Simulation summary

- Ag2AlGaO4 (space group P2/m): SevenNet-0 (machine-learned potential) formation energy from the elements -1.6 eV/atom
- TiMnIrGe (space group F-43m): GGA-PBEsol polycrystalline longitudinal sound velocity 5.768 km/s, transverse acoustic velocity v_T in polycrystalline form 3.042 km/s, Θ_D (elastic) 429.6 K
- C12H10Cl2HgN2O4 (space group P-1), -4.5% biaxial strain parallel to (001), zero out-of-plane strain: rVV10 (remark: doubtful) directional harmonic mean hole mass ⟨1/m_h*⟩⁻¹ 2.727 m_0
- Bi2Ir2O7 pyrochlore, uniaxially strained by -0.8% along [111]: r²SCAN lattice parameter a 10.35 Å, crystal density 10.95 g/cm³, nearest-neighbor distance averaged over all atoms 2.076 Å, minimum distance from Ir to its nearest neighbors 2.009 Å, longest Ir bond length in the first coordination shell 2.020 Å, mean lateral strain ε_lat 0.247 % [expt.: unstrained Bi2Ir2O7 (cubic pyrochlore, Fd-3m): a = 10.325 Å (powder, quoted from earlier report)]